Q: What does DFT-HSE06 give for La2 O6 Pt1 Zn1 [R3̄]?
A: The computed maximum gap around the Fermi energy is 3.454 eV and the computed occupied-unoccupied gap is 3.454 eV.

Task: estimate the HSE06+D3(BJ) result for Pt4 Se10 Sn1 [P3̄m1].
Answer: DOS within ~0.4 eV of E_F 0.141 states/eV per atom, G_H 38.15 GPa, E_VRH 95.67 GPa, C11 194.2 GPa, C12 65.43 GPa and C13 39.02 GPa

Task: estimate the BLYP result for Al3 La1 Pd2 [P6/mmm].
Answer: DOS within ~0.4 eV of E_F 0.474 states/eV per atom

Q: What does r2SCAN+rVV10 give for Pd substituting for Cu in MgPtCuIn [F-43m] (1 in 8)?
A: The substitutional energy is -1.12 eV.

Q: What does DFT-r2SCAN give for the (11-20) surface of Sc2TeSe [P63/mmc] (7.8 Å film)?
A: The workfunction is 3.38 eV.

Q: What does r2SCAN+D3(BJ)+SOC give for Cu3Au-type PtCu₃?
A: The DOS within ~0.4 eV of E_F is 0.465 states/eV per atom.

Q: What does r2SCAN+SOC give for C1 Ge1 Si2 [Pmc2₁]?
A: The DOS within ~0.4 eV of E_F is 0.068 states/eV per atom.

Q: What does MACE-MPA-0 (machine-learned potential) give for the Ag5 Pt2(001) surface [C2/m] (12.4 Å thick)?
A: The specific surface energy is 0.97 J/m².

Task: estimate the DFT-PBEsol result for the La1 Pd4 Sn2(101) surface [I4/mcm] (8.8 Å thick).
Answer: workfunction 4.11 eV

Task: estimate the vdW-DF result for the Ca2 Ga2 Sr1(100) surface [I4/mmm] (12.1 Å thick).
Answer: computed VBM–CBM gap 0.00 eV

Q: What does DFT-r2SCAN give for a neutral La vacancy defect (15-fold site) in Al1 Cu3 La3 [P2₁/m] (supercell size: 28 atoms)?
A: The DOS within ~0.4 eV of E_F is 0.842 states/eV per atom.

Q: What does DFT-HSE06 give for Sn substituting for Ge (site 1 of 2) in Ge3Te4 [R-3m] (1 in 12)?
A: The DOS within ~0.4 eV of E_F is 0.466 states/eV per atom.

Task: estimate the DFT-HSE06 result for the Ga1 Ru2 W1(110) surface [P4/mmm] (6.3 Å thick).
Answer: computed VBM–CBM gap 0.00 eV

Task: estimate the r2SCAN+D3(BJ) result for Hf3 S2 Se8 Ta2 [Cm].
Answer: average layer spacing d_avg 6.198 Å

Task: estimate the r2SCAN+rVV10 result for a neutral Cs vacancy defect in CsH₆AsC₂Se₂ [C2/c] (vs. pure elements, 48 atoms/cell).
Answer: ΔE_f 4.47 eV

Task: estimate the DFT-PBEsol result for Ba2 Lu2 O5 Sr1 Te1 [I4/mmm].
Answer: average volume per atom 19.3 Å³/atom

Measurements on Li3TaO4 (alloy, Fm-3m) find a band gap of 4.65 eV.
Task: estimate the DFT-HSE06 result for trilithium tantalate (Li₃TaO₄) [C2/m].
Answer: computed maximum gap around the Fermi energy 4.206 eV and computed occupied-unoccupied gap 4.206 eV

Q: What does PBEsol+SOC give for the Fe1 Mn1(101̄0) surface [P3̄m1] (4.2 Å thick) (remark: doubtful)?
A: The net magnetic moment μ is 0.39 μB/atom.

Q: What does DFT-r2SCAN give for a thin (0001)-oriented layer of Co2 Ni1 Ta1 (≈12-Å-thick layer with the outermost Co substituted by Ir, indices in the ordered crystal's lattice basis)?
A: The DOS within ~0.2 eV of E_F is 0.676 states/eV per atom, the electron spin polarization in an energy window around E_F is -22.99 % and the largest atomic spin magnetic moment is 0.732 μB.

Task: estimate the DFT-r2SCAN result for Mg1 Pb2 S3 [P3̄m1].
Answer: unit-cell edge length a 4.022 Å and c-axis length 10.10 Å

Task: estimate the HSE06+D3(BJ) result for a sheet of CaSb2F12 [C2] (1 layer) (remark: doubtful: it includes the strain energy of another functional's geometry).
Answer: heat of formation -2.70 eV atom⁻¹

Task: estimate the DFT-r2SCAN result for a neutral Pt-on-Zn antisite in Pt3Pd3Zn [P63/m] (28-atom cell).
Answer: mean radial displacement of the defect's first coordination shell (positive outward) 0.018 Å and maximum host-atom displacement 0.043 Å

Q: What does MACE-MPA-0+D3(BJ) (machine-learned potential) give for the (010) surface of Ba2HgO2Br2 [C2/m] (6.4 Å film)?
A: The specific surface energy is 0.59 J/m².

Q: What does r2SCAN+SOC give for a neutral Ir self-interstitial in Ba2 Ir1 Rh3 Sn4 [P4̄m2] (supercell size: 30 atoms)?
A: The DOS within ~0.4 eV of E_F is 0.560 states/eV per atom.